{"formula": "Ti2NbMoS8", "sg": "Pmm2", "case": "uniaxial strain ∥ [100]: +2%, transverse dimensions constant", "xc": "r²SCAN+rVV10", "computed band gap [eV]": 0.0}
{"formula": "RuFe2AlC", "sg": "P4/mmm", "xc": "GGA-PBEsol", "atomic volume [Å3/atom]": 11}
{"formula": "AgCu7", "sg": "R-3m", "xc": "r²SCAN", "atomic volume [Å3/atom]": 12}
{"formula": "Ga7N2P5", "sg": "I-4m2", "case": "+2.25% uniaxial deformation along [001]", "xc": "r²SCAN", "harmonic average of the effective mass of holes over crystal directions [m_e]": 0.211, "strain energy per atom [meV/atom]": 3.189, "uniaxial stress (tension positive) [GPa]": 2.640}
{"formula": "Fe3CoNi8", "sg": "Cmmm", "case": "+1% isotropic strain within the (001) plane", "xc": "HSE06", "DOS within ~0.4 eV of EF [states/eV per atom]": 0.208, "spin polarization around the Fermi energy [%]": 4.29, "max. atomic spin moment ms [μB]": 3.475, "strain energy per atom [meV/atom]": 1.525, "half-trace of the in-plane stress tensor (compression negative) [GPa]": 2.256}
{"formula": "Al3Ga4N4P3", "sg": "Imm2", "case": "+1.5% uniaxial deformation along [010]", "xc": "rev-vdW-DF2", "atomic volume [Å3/atom]": 15}
{"formula": "Ir3Al", "sg": "I4/mcm", "xc": "GGA-PBEsol", "atomic volume [Å3/atom]": 14}
{"formula": "C10H14MgN4O8", "sg": "P-1", "case": "at p = 3 GPa", "xc": "HSE06+D3", "atomic volume [Å3/atom]": 8, "experiment": "C10H14MgN4O8 (P-1) at ambient pressure: volume = 9.69 Å³/atom (293 K, diffraction)"}
{"formula": "Na6H2ClF3", "sg": "Cm", "xc": "HSE06", "bulk modulus [GPa]": 32}
{"formula": "Cs2AuCuTe2", "sg": "C2/m", "xc": "GGA-PBEsol", "ΘD (elastic) [K]": 90.58}
{"formula": "GdCoPbSi2", "sg": "Aem2", "xc": "HISS", "DOS within ~0.4 eV of EF [states/eV per atom]": 0.271, "spin polarization around the Fermi energy [%]": 0.78, "max. atomic spin moment ms [μB]": 7.095}
{"formula": "Mn2SiSe4", "sg": "I-42m", "xc": "HSE06", "net magnetic moment μ [Bohr magnetons per atom]": 0.0}